When BAs, doped with 10^19 cm⁻³ Be, grown at 900 °C with anion share 0 and 10^−1 bar of hydrogen, annealed at 600 °C is calculated with VASP (PBEsol), the log₁₀ of the hole density in cm⁻³ is 19.00, the log₁₀ of the solute saturation concentration in cm⁻³ is 19.87 and the supersaturation (μ − μ_sat) is -0.384 eV. We ran DFT-PBE on CsSn2 (space group P-3m1) and found that its ΔH_f is -0.20 eV atom⁻¹. We ran a Pourbaix diagram (r²SCAN, with tabulated energies of ions and oxides) on MgAs2O6 (space group P-31m) (pH: 7) and found that its energy above the Pourbaix hull at pH = 7 and E = 1.23 V is 0.11 eV atom⁻¹, its mole fraction of constituent elements other than O and H leached or evolved as gas at 1.23 V, pH 7 is 100 % and its Pilling–Bedworth ratio for the O-containing solids formed at pH 7 and 1.23 V is 0.0. We ran DFT-r2SCAN on a (111) slab of LiPaRh2 (space group Fm-3m) and found that its surface formation energy is 1.09 J/m2. When ThAl2Si2 (space group P-3m1) is calculated with DFT-r2SCAN, the ΔH_f is -0.34 eV atom⁻¹. We ran r²SCAN+rVV10 on Ag2ZrBr6 (space group R-3) and found that its energy cost of exfoliation per unit area (ΔE_exf) is 13.2 meV/Å². When MgTeF6 (space group R-3) is calculated with DD-r²SCANH with spin-orbit coupling, the computed VBM–CBM gap is 7.82 eV. We ran DFT-r2SCAN on InAsO4 (indium arsenate) (space group Pnma) and found that its total magnetic moment per atom is 0.00 μB/atom. We ran effective-mass theory with HSE06 parameters and dopant level on GaP doped with magnesium to 2×10¹⁶ cm⁻³ and strained by +0.43% and found that its binding energy is 45.3 meV. When BiSbO4 (C2/c) is measured, the volume is 12.86 Å³/atom (293 K, diffraction). When kyawthuite (BiSbO4) (space group C2/c) is calculated with r²SCAN+D4, the volume is 12.9 A^3/atom. We ran DFT-r2SCAN on RbTl(BF4)2 (space group R-3m) and found that its r2SCAN-calculated ε_inf is 2.03. When TbScBr2Cl4 (space group P42nm) is calculated with r²SCAN+rVV10, the volumetric mass density is 3.74 g cm⁻³ and the energy relative to competing phases is 42 meV/atom. We ran VASP (PBE) on NV (q = −1) in diamond in the strain state (+0.5%, +0.5%, 0%) and found that its ZFS parameter D is 2889 MHz, its non-axial zero-field splitting parameter E is 0.489 MHz, its ¹³C isotropic hyperfine constant a at the C1 site is 93.4 MHz and its ¹³C anisotropic hyperfine parameter b (C1 site) is 26.5 MHz. We ran our DFT code (PBEsol) on TiN: the TiN(001) surface with 1 Hf, 1 N and 2 H added, structure 86d831 and found that its E_rel (start = 0) is -3.86 eV. Experiment gives KHF2 (I4/mcm) a volume of 13.68 Å³/atom (diffraction). We ran r²SCAN+rVV10 on KHF2 (potassium bifluoride) (space group Pa-3) and found that its volume is 15.2 A^3/atom. When BaMgSn (space group P4/nmm) is calculated with DFT-r2SCAN, the ΔH_f is -0.70 eV atom⁻¹.